formula, symmetry, functional, volume [Å³ per atom], experimental value
Rh2Cd2B, Cmcm, r2SCANh, 14.3, -
Nb2SnZnO8, C2/c, DFT (r2SCAN), 11.4, -
Ga4TeSe3, P6_3mc, DFT (r2SCAN), 27.1, -
Sn7CoZn8Cu16Se24S8, P1, DFT (r2SCAN), 22.0, -
FeCaBaF7, P2_1/c, r2SCAN+U, 14.3, -
CuYSi, P6_3/mmc, DFT-PBEsol, 18.0, volume = 18.49 Å³/atom (diffraction)
Pd2Ca3, R-3, r2SCAN+rVV10, 25.4, -
inverse perovskite Sr3GeO, Pnma, DFT (r2SCAN), 25.8, volume = 25.73 Å³/atom (diffraction)